DFT results

## (010)-oriented TiSi surface (#65), 10.3 Å film
r²SCAN results
DOS near EF (about ±0.2 eV): 0.633 states/eV per atom

## Zn3Al2Si3N8 (#6)
PBE+D3 results
remark: doubtful: it includes the strain energy of another functional's geometry
ΔEf: -0.85 eV per atom

## WMoS2Te2 (#8), isolated sheet, 1 layer
PET-OMat-S+D3(BJ) (machine-learned potential) results
ΔEf: -0.44 eV per atom

## WTi4C5 (#166), point defect P_C (site 2 of 3), 20% P
PBEsol results
unit cell dimension a: 3.096 Å
c-axis length: 39.34 Å
average distance from the dopant site to its 6 nearest neighbors: 2.491 Å
relative change in volume per atom: 9.271 %

## Sb8Se5S7 (#6), neutral point defect v_Se (site 3 of 5), 40-atom cell, from the pure elements
r2SCAN+D3(BJ) results
formation enthalpy: 1.60 eV

## Sc4InN5 (C2/m), O substituting for N (next to 1 In and 5 Sc), 1 in 15
MACE-MPA-0+D3(BJ) (machine-learned potential) results
ΔE_sub: -3.02 eV

## IrCo (#166), under -1.5% of biaxial strain in the (0001) plane ({111} on the underlying cubic axes)
PBE results
remark: not the ground state
unit cell dimension a: 2.624 Å
c-axis length: 12.70 Å

## Cd3SeTe2 (#6), neutral point defect Te_Se (site 2 of 2), 24-atom cell
PBEsol results
mean outward relaxation of the nearest neighbours around the defect: 0.115 Å
maximum atomic displacement in the host lattice: 0.130 Å

## Bi2O2BrCl (Imma), Cd substituting for Bi (site 2 of 2), 1 in 8
PBE+D3(BJ) results
ΔE_sub: 2.18 eV

## Si2GeSn (P-6m2), neutral Si vacancy (next to 4 Si), 32-atom cell, from the pure elements
r²SCAN results
remark: doubtful: it includes the strain energy of another functional's geometry
formation enthalpy: 3.12 eV

## ZrTiO4 (#31)
HSE06 results
calculated minimum vertical band gap: 5.008 eV
expt.: ZrTiO4 (alloy, Pbcn): band gap 3.65 eV (diffuse reflectance at room temperature)

## (100)-oriented LaAuAl3 surface (#107), 8.7 Å film
vdW-DF-cx results
DOS near EF (about ±0.2 eV): 0.640 states/eV per atom

## (100)-oriented Si3CGe2 surface (#44), 5.5 Å film
PBE results
DOS near EF (about ±0.2 eV): 0.401 states/eV per atom

## (100)-oriented rutile-type SiO2 surface, 6.3 Å film
HSE06@PBE results
ionization potential: 10.09 eV
expt.: SiO2 (amorphous): ionisation energy 9.4 eV

## MoGeSi (#107), neutral point defect Si_Mo, 27-atom cell, from the pure elements
PBE results
remark: doubtful: it includes the strain energy of another functional's geometry
formation enthalpy: 4.68 eV

## LiScCoH5 (#129), neutral point defect Co_Li, 32-atom cell
PBE results
total spin moment ms of the cell: 2.001 Bohr magnetons

## Bi2ScAlO6 (#87)
PBE0 results
calculated band gap: 2.79 eV

## SrCaPBr, (110)-oriented slab, about 9 Å thick (on the ordered crystal's own axes), with Mg for the outermost Ca
PBEsol results
work function φ: 3.82 eV

## MoTe2, neutral point defect v_Te in a sheet, 36-atom cell
HSE06 results
calculated largest eigenvalue gap in the neighborhood of the Fermi level: 1.395 eV
calculated electronic gap between occupied and empty levels: 1.395 eV

## NiPdSi2 (#4)
r²SCAN results
atomic volume: 12.7 Å³/atom

## (100)-oriented Ag2InAlSe4 surface (#82), 12.0 Å film
PBEsol results
electron affinity (EA): 5.29 eV

## BAlN2 (#156)
HSE06 results
calculated minimum vertical band gap: 6.429 eV

## GaSbSe2Te (#160), isolated sheet, 3 layers
PBE+D3(BJ) results
remark: doubtful
work function φ: 5.24 eV

## Al2O3 (#148), neutral point defect O_i, 40-atom cell, O-rich
PBE results
remark: doubtful: it includes the strain energy of another functional's geometry
formation enthalpy: 3.47 eV

## (001)-oriented MgZnO2 surface (#141), 8.6 Å film
PBE results
calculated minimum vertical band gap: 2.579 eV
expt.: MgZnO2 (alloy, P63mc): band gap 4.5 eV (film)

## Tl2SrPbI6 (#12)
HSE06@PBE results
calculated band gap: 3.08 eV

## Ga2TeSe (#8)
r2SCAN+D3(BJ) results
calculated minimum vertical band gap: 1.414 eV
expt.: GaTe0.5Se0.5 (alloy, monoclinic, C2/m): band gap 1.8 eV (nanostructure, photoluminescence)

## MnS (R-3m), neutral S vacancy, 28-atom cell
PBEsol results
mean outward relaxation of the nearest neighbours around the defect: -0.241 Å
maximum atomic displacement in the host lattice: 0.653 Å

## In2GaAlSb2As2 (#25)
PBEsol results
crystal density: 5.244 g/cm³
⟨dNN⟩: 2.580 Å
unit cell dimension a: 4.298 Å
b: 8.684 Å
c-axis length: 6.105 Å
average distance from Sb to its 4 nearest neighbors: 2.711 Å

## Ga4As3Sb (#160), point defect Si_Ga (site 1 of 4), 25% Si
PBE results
unit cell dimension a: 4.211 Å
c-axis length: 39.34 Å
average distance from the dopant site to its 4 nearest neighbors: 2.473 Å
relative change in volume per atom: -0.554 %

## RuCuAl4 (#97)
LDA results
DOS near EF (about ±0.4 eV): 0.479 states/eV per atom

## (001)-oriented TiAu4 surface (#87), 5.9 Å film
PBE results
remark: doubtful: it includes the strain energy of another functional's geometry
γ_surf: 1.57 J/m2